Computed values

| Formula | Symmetry | experimental value | Theory | Volume [Å³/atom] |
|---|---|---|---|---|
| rocksalt TiC | No. 225 | volume 10.13 Å³/atom (diffraction) | r²SCAN+rVV10 | 10.1 |
| Se | No. 5 | Se (P21/c): volume 30.13 Å³/atom (diffraction) | r²SCAN+rVV10 | 26.8 |